Calculated properties

Within MACE-MPA-0+D3(BJ) (machine-learned potential), PbAl2BaO6 [I-42m] is found to have an atomic volume of 11.4 Å^3/atom.
When unstrained SiO2 (P42/mnm) is measured, the highest zone-centre phonon is 966.2 cm⁻¹ (Raman). orthorhombic tridymite (SiO2) [C2221] (+0.8% [100] uniaxial strain) was studied in r2SCAN (remark: without LO-TO splitting), where its highest phonon wavenumber at q = 0 (without LO–TO splitting) equals 1260 cm-1.
Within PBE, CsK3Cl4 [Pm-3m] (+1.6% biaxial strain in the (001) plane, other dimensions held) is found to have a calculated direct gap E_g,dir of 4.493 eV.
Cu5Pt [P4/mmm] was studied in PBEsol, where its N(E) within ~0.2 eV of E_F equals 0.345 states/eV per atom.
Co2Fe2BC [Pm] (+1.5% [100] uniaxial strain) was studied in PBEsol, where its magnetic moment equals 0.71 μB/atom.
Within SCAN, TaNbC2 [P4/mmm] (remark: doubtful: it includes the strain energy of another functional's geometry) is found to have an E_form of -0.64 eV per atom.
BaLi4Se2I2 [P4/mmm] was studied in PBE+D3, where its C13 equals 13.03 GPa, its C33 equals 32.50 GPa, its C44 equals 5.17 GPa, its Poisson's ratio (Hill) equals 0.313, its longitudinal sound velocity v_l (polycrystalline) equals 3.196 km/s and its speed of sound (shear waves, polycrystal) equals 1.667 km/s.
Within PBE, κ-AlFe3C [Pm-3m] ((110) in-plane biaxial strain of -0.75%) is found to have a calculated bandgap of 0.00 eV.
Within PBEsol, Ge2Si5C [Pmm2] is found to have a calculated bandgap of 0.00 eV.
Within PBE, Nb2TaAsP2 [Cm] (+1% [100] uniaxial strain) is found to have a strain energy per atom of 0.963 meV atom⁻¹ and a uniaxial stress (tension positive) of 1.970 GPa.
Pt3CoHf2Si4 [P-4m2] was studied in LDA, where its N(E) within ~0.2 eV of E_F equals 0.634 states/eV per atom, its spin polarisation near the Fermi level equals 2.00 % and its maximum spin magnetic moment on a single atom equals 0.222 Bohr magnetons.
In experiments on BP (zinc blende, F-43m), the highest zone-centre phonon is 794 cm⁻¹ (300 K, Raman scattering). Within r2SCAN+rVV10, BP [P63/mmc] (remark: without LO-TO splitting) is found to have a highest phonon wavenumber at q = 0 (without LO–TO splitting) of 984 cm-1.
Within HSE06@PBE, cubic double perovskite AlSr2SbO6 is found to have a calculated direct gap E_g,dir of 3.644 eV.
Within RPBE, Zn4STe2Se [Pmm2] is found to have an E_form of -0.54 eV per atom.
Within PET-OMat-S (machine-learned potential), GeHf2O6 [C222] (+1% biaxial strain in the (100) plane) is found to have an atomic volume of 22.3 Å^3/atom.
Experiment gives InN (F-43m) a highest zone-centre phonon of 457 cm⁻¹ (film, Raman scattering). B1 InN was studied in PBEsol (remark: without LO-TO splitting), where its highest phonon wavenumber at q = 0 (without LO–TO splitting) equals 277 cm-1.